First-principles data

Compound	Symmetry	System	Functional	Remark	Result	expt.
Cd$_{6}$S$_{3}$Se$_{2}$Te	P3m1, no. 156	-	Stillinger-Weber (force field)	-	lowest optical phonon at the zone centre (negative if imaginary) 35.13 cm⁻¹	-
TiB	Pnma, no. 62	under biaxial strain of -2% in the (001) plane	PBEsol	-	volume 10 Å³/atom	unstrained TiB (Pnma): volume = 10.67 Å³/atom (diffraction)
AlZnScC$_{2}$	P$\bar{4}$m2, no. 115	-	PBEsol	-	lattice constant a 3.655 Å; lattice constant c 4.944 Å; density 4.057 g/cm³; mean distance to the nearest neighbour 2.201 Å; shortest distance from Al to its first shell of neighbours 2.215 Å; longest distance from Al to its first shell of neighbours 2.472 Å	-
HfTiPb$_{2}$O$_{6}$	Amm2, no. 38	-	optB86b-vdW	doubtful	mean electron mass 1.08 m_e	-
InTe	P6$_{3}$/mmc, no. 194	-	PET-OMat-S+D3(BJ) (machine-learned potential)	-	elastic constant C44 9.38 GPa	-
defect pyrochlore TaAgO$_{3}$	-	-	r2SCAN+D3(BJ)	-	mean electron mass 0.45 m_e	-
SrRuO3	Imma	+1.5% biaxial strain in the (001) plane, other dimensions held	PBE	-	density of states within about 0.2 eV of the Fermi level 0.385 states/eV per atom; spin polarisation near the Fermi level -60.57 %; largest spin moment on one atom 1.087 μB; energy relative to the unstrained cell 6.145 meV/atom; mean in-plane stress, positive in tension 5.117 GPa	SrRuO3 (Pnma): ordered moment = 1.4 μB (for Ru, at a low temperature, by neutron diffraction, on a powder)
HgS	P3$_{2}$21, no. 154	-	PBEsol	-	calculated smallest direct gap 1.825 eV	band gap = 2.1 eV (red form)
SnTiSrBaO$_{6}$	Pmmm, no. 47	under biaxial strain of -1.2% in the (100) plane	LDA	-	longest distance from Sr to its first shell of neighbours 2.791 Å; strain normal to the (100) plane 0.780 %	-
Ti$_{2}$CO	R$\bar{3}$m, no. 166	-	PBEsol	-	volume 10 Å³/atom	-
La2ScAlO6	P4/mmm	-	HSEsol	-	calculated smallest direct gap 4.278 eV	-
LiF	-	-	PBE+D3	-	volume 8 Å³/atom	volume = 8.17 Å³/atom (diffraction)